Computed values

PBEsol predicts that BiZn2CaSb (space group Pmmm) has a volume of 28.1 Å³/atom.
PET-OMAD-S (machine-learned potential) gives ordered Ba0.5Sr0.5HfS3 (space group P-6m2) a volume of 23.7 Å³/atom.
r²SCAN predicts that wurtzite LiCl (under 4 GPa) has a volume of 18.3 Å³/atom. As measured, LiCl (Fm-3m) at ambient pressure has a volume of 17.00 Å³/atom (diffraction).
PET-OMAD-S (machine-learned potential) gives Al4NiPt3 (space group R3) a volume of 13.9 Å³/atom.
SevenNet-l3i5 (machine-learned potential) predicts that ordered NiGe0.5Si0.5 (space group Pmc2_1) ((001) in-plane biaxial strain of -1.5%) has a volume of 12.7 Å³/atom.
r²SCAN gives SnHfMg4O8 (space group P2/m) a volume of 11.1 Å³/atom.
PBE+D3(BJ) predicts that ordered Mg0.5Zn0.5O (space group Pmn2_1) (uniaxially strained by +3% along [010]) has a volume of 12.6 Å³/atom.
PBE gives ordered Zr0.5Ti0.5GeSi (space group P2) ((001) in-plane biaxial strain of -1%) a volume of 16.1 Å³/atom.
PBEsol predicts that distorted antiperovskite Ca3NAs ((010) in-plane biaxial strain of +1.5%) has a volume of 21.3 Å³/atom. Measurements on unstrained Ca3NAs (Pnma) find a volume of 21.59 Å³/atom (diffraction).
LDA predicts that In (space group P6_3/mmc) (input structure in space group P63/mmc) has a volume of 24.7 Å³/atom. Experiment gives In (I4/mmm) a volume of 26.14 Å³/atom (diffraction).
PBEsol predicts that TiZr2GeO8 (space group Cm) (under 10 GPa) has a volume of 12.3 Å³/atom.
PBE predicts that cubic CsSnBr3 (space group Pm-3m) (+2% uniaxial strain along [110]) has a volume of 41.5 Å³/atom.
r²SCAN predicts that Ni3IrSi4 (space group Pmc2_1) has a volume of 12.6 Å³/atom.
PBEsol predicts that YInNi2O6 (space group R3) has a volume of 10.3 Å³/atom.
LDA gives WSTe (space group R3m) a volume of 20.1 Å³/atom.
PBEsol predicts that GaFeMo (space group I4mm) (remark: doubtful) has a volume of 13.0 Å³/atom.